Er3Ni7B2 (P63/mmc): calculated and measured properties

Lattice constant a
- expt.: 5.043 Å (diffraction)
- expt.: 5.06 Å (298 K)
- expt.: 5.045 Å (298 K)
- calculated, GGA-PBE: 5.038 Å

Volume
- expt.: 13.11 Å³/atom (diffraction)
- calculated, r²SCAN: 12.75 Å³/atom
- calculated, GGA-PBE: 13.04 Å³/atom

Lattice constant c
- expt.: 14.29 Å (diffraction)
- expt.: 14.276 Å (298 K)
- expt.: 14.248 Å (298 K)
- calculated, GGA-PBE: 14.24 Å